Calculated properties

Calculations on BeZnGe2N4 (space group I-4) with DFT-PBEsol yield a theoretical smallest direct gap of 2.379 eV.
With r2SCAN+D3(BJ)-ATM, we obtain for monoclinic Cl2Fr2I3NbSe (space group Cm, #8) a theoretical band gap of 1.18 eV.
With r2SCANh, we obtain for Li4SrAs2 (space group R-3m) (on the lattice of Li4SrP2) a theoretical smallest direct gap of 2.505 eV.
With mBJ, we obtain for monoclinic Al2Cs2SSb2 (space group C2/m, #12) an electron effective mass of 0.33 m_e.
Calculations on hexagonal Al9Pt2Sr (space group P6/mmm, #191) with DFT-PBEsol yield a density of states within about 0.4 eV of the Fermi level of 0.380 states/eV per atom, a shear modulus (Hill average) of 40.26 GPa, a Young's modulus (Hill average) of 104.6 GPa, an elastic constant C11 of 156.3 GPa, an elastic constant C12 of 89.03 GPa and an elastic constant C13 of 48.44 GPa.
With DFT (r2SCAN), we obtain for CdZn5SSe5 (space group Pm) a lowest optical phonon at the zone centre (negative if imaginary) of 39.80 cm⁻¹, a mean electronic relative permittivity of 6.289 and a long-wavelength refractive index (mean over directions) of 2.508.
Calculations on trigonal OZn (space group P3m1, #156) with DFT (r2SCAN) yield a theoretical band gap of 1.17 eV. Measurements on OZn (phase not stated) find a band gap of 3.37 eV (bulk literature value).
Calculations on tetragonal Se4SiTl2Zn (space group I-42m, #121) with GLLB-SC yield a theoretical smallest direct gap of 1.611 eV.
Calculations on tetragonal O5Ra4Sr (space group I4/m, #87) with hybrid DFT (HSE06) (remark: doubtful: it includes the strain energy of another functional's geometry) yield a formation energy of -2.36 eV/atom.
With PET-OMat-S (machine-learned potential), we obtain for cubic BeO (space group Pm-3n, #223) (at 5 GPa) a volume of 8.3 Å³/atom. Measurements on BeO (P63mc) at ambient pressure find a volume of 6.90 Å³/atom (diffraction).
With DFT (LDA), we obtain for marcasite-type N2Ru (+4.5% uniaxial strain along [001]) (remark: doubtful: the average over energy may be far from the value at the Fermi level itself, and can even change the other way) a density of states within about 0.2 eV of the Fermi level of 0.472 states/eV per atom.
With DFT-PBEsol, we obtain for cubic AsBi3In4 (space group P-43m, #215) a bulk modulus of 39 GPa.